HSE06@PBE predicts that an ultrathin sheet of BN [Fmm2] (5-layer-thick film) has a calculated minimum direct energy gap of 5.394 eV. In the lab, BN (hexagonal (layered), P63/mmc) shows a smallest direct gap of 6.42 eV (film, 300 K, photocurrent excitation spectroscopy).

HSE06@PBE gives a (11-20) slab of wurtzite MgO [P63mc] (film 5.0 angstroms in thickness) a calculated minimum direct energy gap of 4.368 eV. When bulk MgO (Fm-3m) is measured, the band gap is 7.7 eV (approximate).

PBEsol+D3(BJ) predicts that an ultrathin sheet of 4H-SnS2 (2-layer-thick film) has a calculated minimum direct energy gap of 1.512 eV. Measurements on bulk SnS2 (P-3m1) find a smallest direct gap of 2.88 eV (optical measurement).

DFT (LDA) gives a sheet of HfSnS4 [C2/m] (2 layers) a calculated minimum direct energy gap of 0.749 eV.

PBE0@PBE gives a (11-20) slab of gallium aluminum oxide GaAlO3 [R-3] (film 9.9 angstroms in thickness) a calculated minimum direct energy gap of 4.678 eV. In the lab, GaAlO3 (alloy, R-3c) shows a band gap of 6.45 eV (film, XPS energy-loss onset).

DFT (PBE) gives a (010) slab of AlBN2 [Pmc21] (film 15.0 angstroms in thickness) a calculated minimum direct energy gap of 2.183 eV.

HSE06@PBE gives a (100) slab of HgZn2SeTe2 [Imm2] (film 4.3 angstroms in thickness) a calculated minimum direct energy gap of 2.388 eV.

HSE06@PBE gives ordered Cd0.5Zn0.5Se0.5Te0.5 [P3m1] a calculated minimum direct energy gap of 1.571 eV.

hybrid DFT (HSE06) predicts that an ultrathin sheet of orthorhombic SnSe [Pnma] (3-layer-thick film) has a calculated minimum direct energy gap of 1.444 eV. In experiments on bulk SnSe (Pnma), the smallest direct gap is 1.3 eV (bulk).

DFT (LDA) gives a (11-20) slab of sodium yttrium fluoride NaYF4 [R-3m] (film 5.7 angstroms in thickness) a calculated minimum direct energy gap of 5.990 eV.

SCAN predicts that an ultrathin sheet of ordered GeS0.5Se0.5 [P21/m] (number of layers: 1) has a calculated minimum direct energy gap of 1.567 eV. As measured, bulk GeS0.5Se0.5 (alloy, Pnma) has a smallest direct gap of 1.38 eV (polarised absorption and photoreflectance).

DFT (PBEsol) predicts that a (010)-oriented film of mercury zinc telluride Hg2ZnTe3 (approx. thickness: 13 Å, orientation: {110} (parent cubic basis), substitution: Se for outermost Te) has a calculated minimum direct energy gap of 0.503 eV.

HSE06@PBE gives a (10-10) slab of wurtzite AlN [P63mc] (film 16.3 angstroms in thickness) a calculated minimum direct energy gap of 4.091 eV. In experiments on bulk AlN (2H, P63mc), the band gap is 6.2 eV (300 K).

MS2 gives a sheet of WSSe [R3m] (2 layers) a calculated minimum direct energy gap of 1.124 eV. In the lab, WSSe (alloy, P63/mmc) shows an optical gap of 1.77 eV (1 layer, micro-photoluminescence peak).

rev-vdW-DF2 predicts that an ultrathin sheet of Ge2SbBiS5 [P3m1] (number of layers: 1) has a calculated minimum direct energy gap of 0.837 eV.

HSE06+D3(BJ) gives a (110) slab of zinc-blende SnC (hydrogen-terminated film, 3.6 Å thick) a calculated minimum direct energy gap of 4.199 eV.